Computed values

- InGaPAs (P3m1), +0.5% biaxial strain in the (11-20) plane: GGA-PBEsol strain normal to the (11-20) plane -0.327 %
- InGaNAs (R3m): r2SCAN+D3(BJ) density of states within about 0.2 eV of the Fermi level 0.340 states/eV per atom, mean Fermi velocity 7.963 10⁵ m/s
- diamond-cubic elemental tin: LDA (remark: without LO-TO splitting) highest zone-center phonon frequency 187 cm⁻¹ [expt.: Sn (diamond cubic (alpha-Sn), Fd-3m): highest zone-centre phonon 198 cm⁻¹ (film, 300 K, Raman spectroscopy)]
- SnGeO4 (P21/c), +1% biaxial strain in the (001) plane: rigid-ion Morse (force field) energy relative to the unstrained cell 3.005 meV/atom, mean in-plane stress, positive in tension 4.447 GPa
- thorium monosilicide (P6_3/mmc): GGA-PBEsol lattice constant a 5.028 Å, lattice constant c 5.946 Å, density 6.636 g/cm³, mean distance to the nearest neighbour 2.903 Å, shortest distance from Th to its first shell of neighbours 2.903 Å, longest distance from Th to its first shell of neighbours 2.973 Å [expt.: ThSi (Pnma): density 9.03 g/cm³]
- VSn2S6 (P-3m1), uniaxial [0001] strain of +3%: LDA (VWN) net magnetic moment 0.11 μB per atom
- germanium(II) selenide, ultrathin sheet, biaxially strained in plane by +3%: GGA-PBEsol energy relative to the unstrained cell 12.98 meV/atom, mean in-plane stress, positive in tension 1.714 N/m
- rock salt calcium monosulfide (Fm-3m), external pressure of 1.5 GPa: r²SCAN lattice constant a 5.660 Å, density 2.643 g/cm³, mean distance to the nearest neighbour 2.830 Å, shortest distance from S to its first shell of neighbours 2.830 Å, longest distance from S to its first shell of neighbours 2.830 Å, change in volume -2.297 % [expt.: CaS (Fm-3m) at ambient pressure: a = 5.69 Å (powder, X-ray diffraction); CaS (cubic, Fm-3m) at ambient pressure: density 2.6 g/cm³]
- Fe6CoNi (Amm2): GGA-PBEsol density of states within about 0.2 eV of the Fermi level 0.917 states/eV per atom, spin polarisation near the Fermi level -45.04 %, largest spin moment on one atom 2.590 μB
- NaLiNb2O6 (R3), biaxially strained by +0.5% in the (10-10) plane: GGA-PBE volume 11.8 Å³ per atom
- Ni2NBr (P3m1): AM05 (remark: doubtful) mean Fermi velocity 2.300 10⁵ m/s
- Cd6SeSTe4 (P3), uniaxial [1-100] strain of -1.2%: GGA-PBE hole mass (harmonic mean over directions) 0.162 m_e